Computed values

| Compound | Space group | System | observed | Functional | Remark | Result |
|---|---|---|---|---|---|---|
| AgPtCu | P4/nmm | - | - | EAM (force field) | doubtful: it relaxed to a cell whose proportions differ from the given one's by over 8% | isotropic shear modulus μ (Hill approximation) 46.65 GPa; polycrystalline Young's modulus (Hill) 126.1 GPa; stiffness matrix element C11 248.8 GPa; stiffness matrix element C12 93.75 GPa; stiffness matrix element C13 116.8 GPa; stiffness matrix element C33 153.6 GPa |
| Au2Br3Cl | Pm | - | - | rVV10 | - | mean atomic volume 28.4 A^3/atom |
| Sc$_2$ZrGa | P4/mmm | - | - | DFT-PBEsol | - | mean atomic volume 20.5 A^3/atom |
| TaMoN | P4/nmm | - | - | DFT-PBEsol | - | formation energy per atom -0.89 eV per atom |
| SrNi$_2$As$_2$ | I4/mmm | - | - | WC | - | electronic density of states near the Fermi level (within about 0.2 eV) 0.649 states/eV per atom |
| AlB$_2$PAs$_2$ | Imm2 | -2% strain applied along the [010] axis | - | GW (G₀W₀@PBE) | - | calculated band gap 1.22 eV |
| RaNiBr6 | R-3m | - | - | PET-MAD-S 1.6 (machine-learned potential) | - | isotropic shear modulus μ (Hill approximation) 11.01 GPa; polycrystalline Young's modulus (Hill) 28.24 GPa; stiffness matrix element C11 28.17 GPa; stiffness matrix element C12 10.54 GPa; stiffness matrix element C13 18.32 GPa; stiffness matrix element C33 65.60 GPa |
| L21 Co$_2$FeAl | - | -2% (001) biaxial strain | - | hybrid DFT (HSE06) | - | mean atomic volume 11.2 A^3/atom |
| TaTiMo$_2$ | C2/m | - | - | hybrid DFT (HSE06) | - | formation energy per atom -0.05 eV per atom |
| SrCaMgS$_3$ | C2/c | - | - | DFT-PBEsol | without LO-TO splitting | maximum zone-center phonon frequency (no LO-TO splitting) 292 1/cm |
| LuScV2O8 | I-4m2 | - | - | r²SCAN+D3(BJ)-ATM | without LO-TO splitting | maximum zone-center phonon frequency (no LO-TO splitting) 945 1/cm |
| La$_6$AsP$_2$Sb$_3$ | C2/m | - | - | PET-MAD-S 1.6 (machine-learned potential) | - | formation energy per atom -1.64 eV per atom |
| gallium orthoniobate (GaNbO$_4$) | I-4m2 | - | - | MS2 | - | calculated direct band gap 2.442 eV |
| Mg$_2$NbPd$_3$ | P4/mmm | +2% (100) biaxial strain, out-of-plane dimension fixed | - | r²SCAN+rVV10 | - | calculated band gap 0.00 eV |
| W$_3$Zn$_2$CdGa$_6$ | Fmmm | - | - | DFT (r2SCAN) | - | ρ$_{calc}$ 11.09 g/cm3; average distance from each atom to its closest neighbor 2.652 angstrom; lattice parameter a 5.390 angstrom; b 8.352 angstrom; c 16.14 angstrom; ⟨d$_{NN}$⟩ (Ga site, 12-fold coordination) 2.781 angstrom |
| YScInAl | P4mm | - | - | MS-B86bl | - | electronic density of states near the Fermi level (within about 0.2 eV) 0.494 states/eV per atom; average v$_F$ 3.757 10⁵ m/s |
| MnCoRuSn | Pmmm | - | - | DFT (r2SCAN) | - | mean atomic volume 14.4 A^3/atom |
| LiRu$_2$Si | Fm-3m | - | - | MACE-MPA-0 (machine-learned potential) | without LO-TO splitting | maximum zone-center phonon frequency (no LO-TO splitting) 425 1/cm |
| Ta2WMo | P4mm | - | - | DFT (r2SCAN) | - | mean atomic volume 16.8 A^3/atom |
| LiSeO$_3$F | C2/m | - | - | r²SCAN+D3(BJ) | - | formation energy per atom -1.39 eV per atom |
| BaMnGe | P4/nmm | -3% (100) biaxial strain | unstrained BaMnGe (P4/nmm): volume = 26.93 Å³/atom (diffraction) | DFT-PBEsol | doubtful: this method may have relaxed the cell to another structure than the given one | mean atomic volume 25.9 A^3/atom |
| BiSb$_3$Se$_6$ | Pmn2$_1$ | - | - | HSE06+D3(BJ) | - | mixing energy relative to Sb$_2$Se$_3$ and Bi$_2$Se$_3$ in the Pnma structure 2.513 meV/atom |
| Ag$_3$PdAl$_3$ | I4mm | - | - | DFT (r2SCAN) | - | mean atomic volume 15.9 A^3/atom |
| potassium metatantalate (KTaO$_3$) | Pm-3m | +1.2% shear, axes [001] and [110] | unstrained KTaO3 (Pm-3m): highest zone-centre phonon = 546 cm⁻¹ (single crystal, 300 K, hyper-Raman scattering) | HSEsol | without LO-TO splitting | maximum zone-center phonon frequency (no LO-TO splitting) 553 1/cm |
| W$_2$CuCS$_2$ | P3m1 | - | - | DFT (LDA) | - | calculated band gap 0.00 eV |
| SrAu$_4$P$_2$ | R-3m | - | - | MS0 | - | formation energy per atom -0.27 eV per atom |
| Hf$_3$Si$_2$ | P4/mbm | -2% (110) biaxial strain | - | MACE-MPA-0 (machine-learned potential) | - | mean atomic volume 17.4 A^3/atom |
| ZrGaAl$_2$ | I4/mmm | - | - | DFT (LDA) | - | stiffness matrix element C13 45.90 GPa; stiffness matrix element C33 219.1 GPa; stiffness matrix element C44 90.27 GPa; Poisson's ratio from the Hill-averaged bulk and shear moduli 0.196; polycrystalline longitudinal elastic wave velocity v$_l$ 6.582 km/s; polycrystalline shear wave velocity 4.049 km/s |
| CrAg$_8$ | I4/mmm | - | - | DFT (r2SCAN) | - | electronic density of states near the Fermi level (within about 0.2 eV) 0.271 states/eV per atom; electron spin polarization in an energy window around E$_F$ -11.48 %; maximum site-projected spin moment 4.125 μB |
| MoCu | Amm2 | - | - | DFT-PBEsol | - | electron-phonon resistivity at 300 K 61.0 micro-ohm cm |
| Ba4Sr2Se3Te3 | P-1 | - | - | r²SCAN+rVV10 | doubtful | average electron effective mass 0.39 m0 |
| PtNi$_3$O$_6$ | R3 | +2% (0001) biaxial strain | - | DFT-PBEsol | without LO-TO splitting | maximum zone-center phonon frequency (no LO-TO splitting) 588 1/cm |